DFT results

Within HSE06, Sr$_2$PBr in R$\bar{3}$m, No. 166 is found to have a calculated minimum direct band gap of 2.36 eV. SrSnAs$_2$ in I4/mcm, No. 140 was studied in HSE06, where its calculated minimum direct band gap equals 1.04 eV. Within HSE06, Ag$_2$HgOBr$_2$ in Cmc2$_1$, No. 36 is found to have a calculated minimum direct band gap of 2.06 eV. Within HSE06, TlBiO$_2$(NO$_3$)$_2$ in P$\bar{1}$, No. 2 is found to have a calculated minimum direct band gap of 2.93 eV. Within HSE06, AuOF in R-3 is found to have a calculated minimum direct band gap of 3.29 eV. KCu$_3$S$_2$ in P$\bar{3}$m1, No. 164 was studied in HSE06, where its calculated minimum direct band gap equals 2.63 eV. When KCu3S2 (C2/m) is measured, the band gap is 1.46 eV (powder, UV-vis absorption). CsBa$_2$NbO$_5$ in I4/mcm, No. 140 was studied in HSE06, where its calculated minimum direct band gap equals 3.46 eV. Re$_4$Te$_3$Se$_5$ in P1, No. 1 was studied in HSE06, where its calculated minimum direct band gap equals 1.45 eV.